Calculated properties

Measurements on NbC (face-centred cubic, Fm-3m) find a density of 7.8 g/cm³. DFT (r2SCAN) gives niobium carbide [P6̄m2] a cell length a of 3.059 Å, a lattice constant c of 2.862 Å, a density of 7.512 g cm⁻³, an average distance from each atom to its closest neighbor of 2.273 Å, a shortest C–neighbor distance in the first coordination shell of 2.273 Å and a longest C–X distance (X = first-shell neighbor) of 2.273 Å.

DFT (r2SCAN) gives Cr₂W₅ [C2/m] ((010)-plane biaxial strain: +2.4%) a cell length a of 9.981 Å, a unit-cell edge length b of 3.042 Å, a lattice constant c of 7.082 Å, a density of 15.97 g cm⁻³, an average distance from each atom to its closest neighbor of 2.676 Å and a shortest W–neighbor distance in the first coordination shell of 2.660 Å.

As measured, unstrained Zn3P2O8 (monoclinic) has a density of 4 g/cm³ (288 K). hybrid DFT (HSE06) predicts that Zn₃P₂O₈ [P1̄] (uniaxial [010] strain of -1.5%) has a cell length a of 4.973 Å, a unit-cell edge length b of 5.104 Å, a lattice constant c of 6.594 Å, a density of 4.333 g cm⁻³, an average distance from each atom to its closest neighbor of 1.631 Å and a shortest P–neighbor distance in the first coordination shell of 1.520 Å.

In experiments on C2Cl2FNS (P212121), a = 5.933, b = 8.387, c = 11.57 Å (193 K, diffraction, on the paper's own axes). HSE06+D3 predicts that C₂Cl₂FNS [P2₁2₁2₁] ((001)-plane biaxial strain: +1.2%) has a cell length a of 6.051 Å, a unit-cell edge length b of 8.538 Å, a lattice constant c of 11.51 Å, a density of 1.788 g cm⁻³, an average distance from each atom to its closest neighbor of 1.456 Å and a shortest Cl–neighbor distance in the first coordination shell of 1.743 Å.